Calculated properties

formula	symmetry	method	calculated smallest direct gap [eV]	observed
Be3Zn3S4Se2	Cm	PBEsol	2.710	-
2H-WSSe	-	PBE0@PBE	2.870	WSSe (alloy, P63/mmc): optical gap 1.77 eV (1 layer, micro-photoluminescence peak)